Q: What does rev-vdW-DF2 give for a neutral W monovacancy in Ti2WCu [P4/mmm] (32-atom cell, from the pure elements) (remark: doubtful: it includes the strain energy of another functional's geometry)?
A: The ΔE_f is 1.91 eV.

Q: What does MS-PBEl give for the (0001) surface of Sc4Co2Cu [R-3m] (21.1 Å film) (remark: doubtful: it includes the strain energy of another functional's geometry)?
A: The specific surface energy is 1.04 J m-2.

Q: What does r2SCAN-L give for Pb substituting for Ga (12-fold site) in LaCu4Ga6 [P-6m2] (1 in 18) (remark: doubtful: it includes the strain energy of another functional's geometry)?
A: The energy of substitution is 1.24 eV.

Task: estimate the HSE result for an Au dopant on a Hf site in HfSe3 [P21/m] (1 in 8) (remark: doubtful: it includes the strain energy of another functional's geometry).
Answer: energy of substitution 6.27 eV

Q: What does GGA-PBEsol give for neutral B in an interstitial position in Al5Ge [Cmmm] (36-atom cell)?
A: The density of states N(E) averaged over approximately E_F ± 0.4 eV is 0.393 states/eV per atom.

Task: estimate the WC result for the (010) facet of RhPt2Ge4 [C2/m] (6.7 Å film) (remark: doubtful: it includes the strain energy of another functional's geometry).
Answer: specific surface energy 1.43 J m-2

Q: What does DFT-LDA give for the (001) facet of RuAl2 [Fddd] (8.8 Å film)?
A: The calculated band-gap energy is 0.00 eV.
Experiment gives bulk RuAl2 (Fddd) a band gap of 0.3 eV (polycrystal, 95% dense, Arrhenius fit of resistivity above 500 K).

Q: What does r²SCAN give for La2PtSe [P63/mmc]?
A: The cell length a is 4.189 angstrom and the c is 15.20 angstrom.

Task: estimate the GGA-PBEsol result for the (11-20) facet of Gd2CCl [R-3m] (7.3 Å film).
Answer: density of states N(E) averaged over approximately E_F ± 0.2 eV 0.716 states/eV per atom, spin polarization near E_F -37.21 % and largest local spin magnetic moment μ_spin 6.951 Bohr magnetons

Task: estimate the HSE12s result for RhCu2 [P-3m1].
Answer: density of states N(E) averaged over approximately E_F ± 0.2 eV 0.372 states/eV per atom and Fermi velocity averaged over the Fermi surface 8.045 10⁵ m/s

Q: What does r2SCAN+D3(BJ) give for the (010) facet of Sc6Se5S [C2/m] (5.7 Å film)?
A: The work function is 2.98 eV.

Q: What does SG4 give for a neutral Ru-on-Hf antisite in Hf4Ru7Ge6 [Im-3m] (34-atom cell)?
A: The density of states N(E) averaged over approximately E_F ± 0.4 eV is 0.699 states/eV per atom.

Q: What does GGA-PBEsol give for a Hg dopant on an Au site in V2MoAu [P4/mmm] (1 in 8)?
A: The energy of substitution is 0.53 eV.

Task: estimate the DFT-LDA result for a neutral As-on-In antisite (site 2 of 3) in In3Al3P2As4 [P3m1] (48-atom cell).
Answer: calculated HOMO-LUMO gap 0.128 eV and calculated maximum bandgap in the neighbourhood of the Fermi energy 0.205 eV

Q: What does HSE give for a slab model of the (110) surface of ScPd (about 9 Å thick, with Zr for the outermost Sc)?
A: The work function is 2.90 eV.

Q: What does r2SCAN+D4 give for a neutral Ba monovacancy in Cs2BaThS4 [P2/m] (32-atom cell, from the pure elements)?
A: The ΔE_f is 8.10 eV.

Task: estimate the MACE-MPA-0+D3(BJ) (machine-learned potential) result for a neutral Se monovacancy in KCuSe [P63/mmc] (24-atom cell, from the pure elements).
Answer: ΔE_f 4.52 eV

Q: What does HSE03 give for the (100) facet of CaPt3Si [I4mm] (8.0 Å film)?
A: The work function is 4.05 eV.

Task: estimate the MACE-MPA-0 (machine-learned potential) result for Gd2Ni8SiGe [Immm].
Answer: transverse sound velocity v_t of the polycrystalline aggregate 2.775 km s⁻¹ and Debye temperature (elastic) 382.8 K

Q: What does PET-OMat-S (machine-learned potential) give for a neutral Zn monovacancy in HfAgZn [I4mm] (27-atom cell, from the pure elements)?
A: The ΔE_f is 1.53 eV.

Q: What does GGA-PBEsol give for a neutral Ni-on-Al antisite defect (next to 6 Al, 2 Co, 2 Ir and 4 Ni) in IrCoNi4Al6 [I4mm] (24-atom cell, from the pure elements)?
A: The ΔE_f is 1.45 eV.

Task: estimate the HSE result for the (010) facet of Pb3CdSSe3 [Cm] (4.2 Å film).
Answer: electron affinity (EA) 2.85 eV

Task: estimate the HSE result for the (110) facet of FeCr2Se4 [C2/m] (6.8 Å film) (remark: doubtful: it includes the strain energy of another functional's geometry).
Answer: specific surface energy 0.61 J m-2

Task: estimate the TASK result for the (11-20) facet of BaPdZnAl [R3m] (4.4 Å film).
Answer: work function 2.62 eV